Simulation summary

crystal, symmetry, method, remark, result, measured
BaMoSbO6, P312, rMS-RPBEl, -, mean atomic volume 16 Å3/atom, -
trigonal Hf2Se3Te, P3m1, rVV10, -, average DOS within approximately ±0.2 eV of the Fermi level 0.204 states/eV per atom; VRH shear modulus G 21.05 GPa; VRH-averaged elastic modulus E 52.12 GPa; C11 94.93 GPa; C12 19.33 GPa; C13 12.54 GPa, -
Rb2CdZnF6, Fm-3m, MS2, doubtful, reciprocal of the direction-averaged inverse hole effective mass 1.039 m₀, -
monoclinic AgO2Sb, C2/c, vdW-DF2, -, lowest ω_opt(Γ) (< 0 if imaginary) 54.14 1/cm, -
NbVCo10, C2/m, r2SCAN, doubtful, net magnetic moment μ 1.1 μ_B/atom, -
LaAgTe, P4/nmm, HISS, -, mean atomic volume 30 Å3/atom, -
cubic AgC4InN4, P-43m, vdW-DF3-opt2, doubtful, electron band mass 2.55 m₀, -
GeAs, I4mm, HSE06, -, calculated band gap E_g 0.0 eV, "GeAs (monoclinic layered, C2/m): band gap = 0.8 eV (single crystal, 77 K, scanning tunnelling spectroscopy)"
Ta3Ag2, Fmmm, LDA, -, average DOS within approximately ±0.4 eV of the Fermi level 0.611 states/eV per atom, -
monoclinic Cd2HgSSe2TeZn, Pm, PBEsol, -, ΔE_f -0.4 eV atom⁻¹, -
Y3Sc2GaN6, C2/m, OFR2, doubtful: it includes the strain energy of another functional's geometry, ΔE_f -1.6 eV atom⁻¹, -
orthorhombic AlGa2Mn6V3, Immm, r2SCAN, doubtful, mean atomic volume 14 Å3/atom, -